Ruddlesden-Popper SrLa2Al2O7: calculated and measured properties

Bulk modulus. Measurements give 137 GPa. Calculations give 177 GPa with DFT (r2SCAN), 177 GPa with hybrid DFT (HSE06) and 181 GPa with r²SCAN+rVV10.

Poisson's ratio. In the lab it is 0.203. Calculations give 0.27 with DFT (r2SCAN).

Shear modulus. Measurements give 100 GPa (polycrystal, 88.1% dense, ultrasonic). Calculations give 99 GPa with hybrid DFT (HSE06), 100 GPa with r²SCAN+rVV10 and 97 GPa with DFT (r2SCAN).

Debye temperature. Experiment gives 586 K (polycrystal, 88.1% dense, from elastic constants, ultrasonic sound velocities). Calculations give 577 K with DFT (r2SCAN) and 581 K with hybrid DFT (HSE06).

Mean speed of sound. Measurements give 4.623 km/s (polycrystal, 88.1% dense, ultrasonic). Calculations give 4.45 km/s with DFT (r2SCAN).